DFT results

Within SevenNet-l3i5+D3(BJ) (machine-learned potential), TiGe$_{2}$O$_{6}$ in C2 is found to have a mean atomic volume of 15.1 Å3/atom.
MnP-type NiSi in Pnma was studied in PET-OMAD-S (machine-learned potential), where its mean atomic volume equals 11.8 Å3/atom. In experiments on it, the volume is 12.09 Å³/atom (diffraction).
TaW$_{3}$CN$_{3}$ in P4mm was studied in PET-OMAD-S (machine-learned potential) (remark: doubtful: it relaxed to a cell whose proportions differ from the given one's by over 8%), where its mean atomic volume equals 10.5 Å3/atom.
Ta3NbW4 in Pmmm was studied in DFT (PBEsol), where its mean atomic volume equals 16.5 Å3/atom.